formula; space group; case; method; remark; result; measured
scandium oxyfluoride; Fddd, No. 70; -; AK13; -; "calculated largest gap near EF 5.261 eV; calculated highest occupied to lowest unoccupied eigenvalue gap 5.261 eV"; -
AgNCO; P2₁/m, No. 11; Bi at the C position, 1 in 8; rVV10; doubtful: the cell isn't fully relaxed; "M_tot per cell 1 μB; largest single-site spin moment (m_max) 0.546 μB"; -
CeO; Fm-3m; -; HSE; doubtful: it includes the strain energy of another functional's geometry; formation enthalpy -2.9 eV per atom; -
Mg₄Ag₅Bi; P4/mmm, No. 123; (110) facet, 4.8 Å film; LDA; doubtful: it includes the strain energy of another functional's geometry; surface formation energy 1.0 J/m2; -
antiperovskite tetramanganese nitride; Pm-3m, No. 221; -; optB86b-vdW; -; net spin moment 2.3 μ_B/atom; saturation moment per atom 0.22 μB
Mn4RhCo3; I4/mmm; neutral Co-on-Rh antisite, 32-atom cell, from the pure elements; r²SCAN; -; E_f 0.5 eV; -
Sn₂S₃Se; P-1, No. 2; atomically thin sheet, 1 layer; HSE06+D3; -; calculated direct gap Eg,dir 2.196 eV; -
Ga; Cmcm; (010) surface, 4.0 Å film; MACE-MPA-0 (machine-learned potential); -; surface formation energy 0.5 J/m2; Ga (Cmce): mean surface energy 0.77 J/m² (293 K)
HfSTe; Pm, No. 6; atomically thin sheet, 1 layer; rev-vdW-DF2; -; density of states N(E) averaged over approximately EF ± 0.2 eV 0.165 states/eV per atom; -
Mg₄NbSbAs₆; Cm, No. 8; -; HSE; -; "onset energy of strong light absorption (abs. coeff. 10/μm) 1.874 eV; optical reflectivity at a wavelength of 589 nm 37.24 %; RI at 589 nm 3.916; Im(ñ) at 589 nm 0.890; RI at 193 nm 1.789; Im(ñ) at 193 nm 2.025"; -
Nb₃S; C2, No. 5; Ta at the Nb position (4-fold site), 1 in 24; GGA-PBEsol; -; density of states N(E) averaged over approximately EF ± 0.4 eV 0.626 states/eV per atom; -
TiBiSe2; P-6m2; -; GGA-PBEsol; without LO-TO splitting; maximum zone-center phonon frequency (no LO-TO splitting) 346 cm^-1; -
CaMgLa4Se6; P2/m; -; GGA-PBEsol; -; volume per atom 26 A^3/atom; -
Mn2AuN; R-3m; (11-20) surface, 7.2 Å film; HSE; -; "density of states N(E) averaged over approximately EF ± 0.2 eV 0.284 states/eV per atom; spin polarisation near the Fermi level -2.81 %; largest single-site spin moment (m_max) 3.548 μB"; -
TiMo₃S₂Se₆; P3m1, No. 156; neutral S-site vacancy (site 2 of 2), 48-atom cell, from the pure elements; MS-PBEl; doubtful: it includes the strain energy of another functional's geometry; E_f 3.1 eV; -
CaBiBS4; C2/m; sheet, 1 layer; HISS+SOC; -; average electron effective mass 0.59 m0; -
NbMoS₂Se₂; P-6m2, No. 187; In at the Mo position, 1 in 4; r2SCAN+D3(BJ); -; "lattice parameter a 3.382 Å; unit cell dimension c 12.45 Å; ⟨d⟩ from the doped site to its 6 NNs 2.678 Å; atomic volume change ΔΩ/Ω0 3.447 %"; -
Pt₂PdSn₆; P-3m1, No. 164; -; PET-OMat-S (machine-learned potential); -; formation enthalpy -0.4 eV per atom; -
BeCd₄Te₅; Imm2, No. 44; -; r²SCAN; -; volume per atom 32 A^3/atom; -
Sr2CoTcO6; I4/m; (100) surface, 10.9 Å film; r²SCAN; not the ground state; electron affinity χ 4.6 eV; -
InGa₂P₂Sb; Cm, No. 8; (010) facet, 8.2 Å film; HSE; -; surface formation energy 0.6 J/m2; -
W₄MoS₇Se₃; Cm, No. 8; neutral interstitial W, 30-atom cell; r²SCAN; -; "calculated largest gap near EF 0.303 eV; calculated highest occupied to lowest unoccupied eigenvalue gap 0.000 eV"; -
cadmium stannate; Pbam, No. 55; -; r2SCAN+D3(BJ)-ATM; -; calculated VBM–CBM gap 1.2 eV; -
HfTaB₄; P6/mmm, No. 191; (11-20) facet, 9.3 Å film; HSE12s+SOC; doubtful: it includes the strain energy of another functional's geometry; surface formation energy 2.9 J/m2; -
Pt₃TeS₃Se₂; P3m1, No. 156; -; r2SCAN+D3(BJ); -; "lattice parameter a 3.698 Å; unit cell dimension c 15.26 Å"; -
In7GaTe3Se5; P3m1; neutral Se vacancy (site 2 of 5), 48-atom cell, from the pure elements; SOGGA11; doubtful: it includes the strain energy of another functional's geometry; E_f 1.8 eV; -
ScTl₅S₄; C2/m, No. 12; atomically thin sheet, 2 layers; LDA; doubtful: the cells may differ in a second way, such as a distortion that only some of them made, so their differences needn't come from the stated change; IP 4.6 eV; -
MgZn₃O₄; Cmcm, No. 63; (110) facet, 11.0 Å film; HSE; doubtful: it includes the strain energy of another functional's geometry; surface formation energy 0.8 J/m2; -
BaRhPdBi2; P21/m; -; optB88-vdW; doubtful: it includes the strain energy of another functional's geometry; formation enthalpy -0.5 eV per atom; -
Nb2GeO6; Cc; Bi substituting for Nb (site 1 of 2), 12.5% Bi; HSE; -; "lattice parameter a 16.93 Å; lattice constant b 4.887 Å; unit cell dimension c 5.590 Å; ⟨d⟩ from the doped site to its 6 NNs 2.080 Å; atomic volume change ΔΩ/Ω0 1.301 %"; -
V5Se4; I4/m; Si substituting for V (12-fold site), 1 in 15; HSE; doubtful: it includes the strain energy of another functional's geometry; substitution energy 0.6 eV; -
lithium antimonate; R-3c, No. 167; (11-20) facet, 10.4 Å film; HISS; -; IP 9.4 eV; -